First-principles data

Q: What does r²SCAN give for PbFCl-type ZrOS?
A: The volume per atom is 13.8 Å^3/atom.
In experiments on ZrOS (P213), the volume is 15.40 Å³/atom (diffraction).

Task: estimate the r²SCAN result for a dilute Al dopant in V₂C [Pbcn].
Answer: enthalpy of dissolution per Al atom 1.01 eV, solution energy of Al at the solubility limit 1.75 eV and change in supercell volume due to one Al atom 1.0 Å^3

Q: What does r2SCAN with independent particles and HSE06's gap give for Ca₂V₂O₇ [P1̄] (gap: HSE06, wavelength: 589, thickness: 500)?
A: The polarization-dependent absorption edge shift is 0.08 eV, the absorption coefficient at 589 nm is 0.00 per μm, the photovoltaic efficiency limit for an absorber thickness of 500 nm is 0.0 %, the high-frequency dielectric constant ε∞ in the independent-particle approximation is 3.98 and the Vd is 26.7.

Task: estimate the r2SCAN+D4 result for MoSeS [P3̄m1].
Answer: density 5.83 g/cm³ and energy relative to the most stable decomposition products 16 meV atom⁻¹

Q: What does HSE give for Li₁₆NiFe₈B₇O₃₂ [C2] (remark: the magnetic order is undecided)?
A: The magnetic moment per atom is 0.05 Bohr magnetons per atom.

Q: What does r2SCAN+U give for Sr₂CrWO₆ [C2/m]?
A: The theoretical minimum vertical gap between the valence and conduction bands is 0.79 eV.

Task: estimate the r²SCAN result for Ca5Si2N6 [C2/m].
Answer: magnetic moment per atom 0.00 Bohr magnetons per atom

Task: estimate the r2SCAN+rVV10 result for α-ZrNI [Pmmn].
Answer: magnetic moment per atom 0.00 Bohr magnetons per atom

Q: What does r2SCAN+rVV10 give for Li₂AgSn₂ [I4₁/amd]?
A: The formation energy from the elements is -0.32 eV atom⁻¹.

Task: estimate the r²SCAN result for Fe₈Zn [I4/mmm].
Answer: shear elastic modulus 55 GPa and elastic modulus (E) 149 GPa

Task: estimate the r2SCAN+rVV10 result for Ba2SiTe2S2 [P-1].
Answer: density 4.55 g/cm³ and cohesive energy per atom 4.48 eV atom⁻¹

Q: What does r²SCAN give for the (0001) surface of Lu5Si3N [P63/mcm]?
A: The WF is 2.88 eV.

Q: What does r2SCAN+rVV10 give for brannerite-type CoV₂O₆?
A: The site magnetic moment (max.) is 2.48 μB, the magnetisation μ0M is 0.00 T and the E(lowest non-FM order) − E(FM) is -2 meV per magnetic atom.
When it is measured, the ordered moment is 4.77 μB (for Co, 4 K, neutron powder diffraction) and the saturation moment per atom is 0.5 μB (powder, in a saturating field, 2 K, SQUID-VSM).

Q: What does the study of doping limits (r2SCAN+rVV10, against HSE06's band edges) give for ordered InSb₀.₅P₀.₅ [I4̄2d]?
A: The n-type Fermi-level pinning position below the conduction band edge is -0.77 eV, the p-type doping limit relative to the valence band maximum is -0.62 eV and the lower of the two doping limits, each measured into the gap from its band edge is -0.77 eV.

Task: estimate the DD-RSH-CAM with spin-orbit coupling result for chalcopyrite-type ZnGeP₂.
Answer: theoretical E_gap 1.89 eV
Experimentally, it has a band gap of 2.2 eV.

Q: What does the study of a defect in HSE06 (with r2SCAN's lattice and size correction) give for Ta on Sn's site in Be2Sn2As3P [C2]?
A: The EC − ED (HSE06) is 0.96 eV, the HSE06 defect acceptor level above the VBM is 1.05 eV and the HSE06 energy separation between the deepest defect level and the nearest band edge is 0.42 eV.

Q: What does HSE give for InGaS₃ [P6₁]?
A: The theoretical minimum vertical gap between the valence and conduction bands is 3.21 eV.
In experiments on it, the band gap is 2.73 eV (imaging spectroscopic ellipsometry).

Task: estimate the r2SCAN+rVV10 result for BaGaGe [P6₃/mmc].
Answer: magnetic moment per atom 0.00 Bohr magnetons per atom

Task: estimate the r²SCAN result for Nb₃N [Pnma].
Answer: B0 207 GPa

Q: What does vdW-DF3-opt2 give for Zr₂AsTe₂ [R3̄m]?
A: The magnetic moment per atom is 0.00 Bohr magnetons per atom.

Task: estimate the r2SCAN+rVV10 result for Cu₆MnWSe₈ [F4̄3m].
Answer: volume per atom 21.2 Å^3/atom

Task: estimate the r²SCAN result for Nb₅ZnSb₂ [I4/mcm].
Answer: theoretical E_gap 0.00 eV

Q: What does r2SCAN+rVV10 give for ordered Bi₂Se₀.₅S₂.₅ [P2₁/m]?
A: The volume per atom is 25.6 Å^3/atom.

Task: estimate the r²SCAN result for the (001) face of Ni₄Pb₃Sn [Pmmn] (NSP calculation).
Answer: WF 4.13 eV

Task: estimate the r²SCAN result for Zr5Ge2 [C2/c].
Answer: density 6.76 g/cm³, energy relative to the most stable decomposition products 107 meV atom⁻¹, cohesive energy per atom 5.76 eV atom⁻¹ and density of states at the Fermi energy 0.74 per eV per atom

Task: estimate the band alignment in G0W0 (on r2SCAN's bands) result for the (010) face of In₂Ge₂O₇ [P2₁/c] (remark: about 0.5 eV more on a face of like energy).
Answer: IP (G0W0) 9.56 eV and E_vac − E_CBM (G0W0, most stable face) 5.15 eV

Q: What does r2SCAN+rVV10 give for Cd₂Al₂S₅ [R3m]?
A: The theoretical E_gap is 1.66 eV.

Q: What does r²SCAN give for GdAlSi [I4₁md]?
A: The volume per atom is 20.6 Å^3/atom.

Q: What does r²SCAN give for In₁₂Ta(PF₆)₁₁F₆ [P3̄m1]?
A: The formation energy from the elements is -2.66 eV atom⁻¹.

Task: estimate the r2SCAN+rVV10 result for LiGa(BO₃)(OH)·H₂O [Cc].
Answer: formation energy from the elements -1.85 eV atom⁻¹

Task: estimate the r²SCAN result for the (421) face of Cu₅Sn₂S₇ [C2] (remark: on the first side of (421), O next to Sn, H to S).
Answer: dissociation barrier of adsorbed H₂O (r2SCAN) 0.41 eV, DFT-r2SCAN transition-state energy for bond cleavage in H₂O -0.758 eV and r2SCAN dissociative adsorption energy of H₂O (adjacent fragments) -1.00 eV

Task: estimate the r²SCAN result for the (100) surface of Fe3Sn7 [Im-3m].
Answer: surface energy γ 0.59 J/m^2